First-principles data

According to HSE, ScAgGa (Imm2) has a calculated band gap of 0.00 eV. According to TASK, Li4BaAs2 (R-3m) has a calculated band gap of 1.76 eV. According to r²SCAN, ordered Ba0.25Sr0.75Si2 (R32) has a calculated band gap of 0.00 eV. According to HSE, YPb2 (P2_1/m) has a calculated band gap of 0.00 eV. According to LDA, WCu5 (R32) has a calculated band gap of 0.00 eV. According to MGGAC, Ag2GeSTe2 (P3m1) has a calculated band gap of 0.00 eV. According to WC, HfTiMnAu (P4mm) (cell parameters taken from HfTiMnNi) has a calculated band gap of 0.00 eV. At the MN15-L level, Ta2Se (P4/nmm) shows a calculated band gap of 0.00 eV. In experiments on Ta2Se (P4/nmm), the band gap is 0 eV (a metal, no gap). At the TPSS level, TiNbV2N4 (P3m1) shows a calculated band gap of 0.00 eV. According to LDA, HfIrCu2 (P4/mmm) (cell parameters taken from HfIrRh2) has a calculated band gap of 0.00 eV. At the HISS level, TaV2Mo5 (I4/mmm) shows a calculated band gap of 0.00 eV. At the HISS level, cobalt thiogallate (CoGa2S4) (I-4) shows a calculated band gap of 3.58 eV. According to revM06, Cs2PtP2 (Cmcm) has a calculated band gap of 2.91 eV. According to r²SCAN, Cu2Ga2O5 (R3m) has a calculated band gap of 0.00 eV. At the HSE level, Ag6Si (C2/m) shows a calculated band gap of 0.00 eV. At the HSEsol level, VRuCuZn (F-43m) shows a calculated band gap of 0.00 eV.